Simulation summary

[HSE06] Cu2SrGeSe4 (I-42m, #121): theoretical VBM–CBM gap = 1.01 eV
[HSE06] Bi2CdHf6 (P-62m, #189): V/N = 22.7 A^3/atom
[GGA-PBEsol] LaCoO3 (Imma): compression modulus = 158 GPa [expt.: LaCoO3 (R-3c): bulk modulus 134 GPa (powder, 120 K, neutron diffraction to 6 GPa)]
[PET-OMAD-S (machine-learned potential)] Sb3Se4 (P63/m, #176): heat of formation = -0.12 eV/atom